Computed values

According to r2SCAN meta-GGA, AlPt2 [#36] has a volume of 15 Å³/atom. At the r2SCAN meta-GGA level, PdTaZn2 [#123] shows an in-plane ρλ product of 11.66 10⁻¹⁶ Ω m² and a ρ × λ parallel to the c axis of 12.69 10⁻¹⁶ Ω m². According to r2SCAN meta-GGA, ScSe3Y [#11] (remark: without LO-TO splitting) has a maximum zone-center phonon frequency (no LO-TO splitting) of 292 cm⁻¹. According to r2SCAN meta-GGA, MgV2O6 [C2/m] (-2.4% uniaxial strain along [100]) (remark: doubtful: a label or description may not fit the structure that was computed) has a static k value of 12. According to TM, InGaNSb [P21/m] has an average DOS within approximately ±0.2 eV of the Fermi level of 0.256 states/eV per atom. At the r2SCAN meta-GGA level, CdS2Sn [#166] (fixed SnHgS2 cell) shows an average DOS within approximately ±0.2 eV of the Fermi level of 0.206 states/eV per atom and a mean magnitude of the group velocity on the Fermi surface of 4.909 10⁵ m/s. According to DFT (PBEsol), BaSc2Zn2 [Cmmm] (remark: without LO-TO splitting) has a maximum zone-center phonon frequency (no LO-TO splitting) of 227 cm⁻¹. According to r2SCAN meta-GGA, Mg2SSeTe2Zn2 [#6] has a mean distance d_avg of the 4 nearest atoms from the Mg site of 2.646 Å. According to r2SCAN meta-GGA, Au2HgS2Se2Si [#5] (remark: doubtful) has an orientationally averaged effective hole mass (harmonic average) of 1.209 m0. According to PET-MAD-S 1.6 (machine-learned potential), AgAuBr6 [#148] has an elastic modulus C11 of 21.27 GPa, an elastic modulus C12 of 10.48 GPa, an elastic modulus C13 of 20.79 GPa, an elastic modulus C33 of 45.02 GPa and an elastic modulus C44 of -2.60 GPa. According to r2SCAN meta-GGA, Br6Li2Ru [#148] has a highest spin moment of any atom of 1.438 μB. At the PET-OMat-S+D3(BJ) (machine-learned potential) level, CuGaI4 [#82] shows a volume of 35 Å³/atom. Measurements on it find a volume of 35.91 Å³/atom (diffraction). According to DFT (PBEsol), BrLa3O4 [#123] (remark: without LO-TO splitting) has a maximum zone-center phonon frequency (no LO-TO splitting) of 517 cm⁻¹. At the HSE06 hybrid DFT level, SnZnS2 [R3m] shows a computed minimum vertical band gap of 1.738 eV and an orientationally averaged effective hole mass (harmonic average) of 0.505 m0. At the DFT (PBEsol) level, CuGe2P3 [#8] shows a volume of 19 Å³/atom. At the r2SCAN+SOC level, BaCdGa [#194] (fixed BaCdSn cell) shows a computed band gap of 0.0 eV.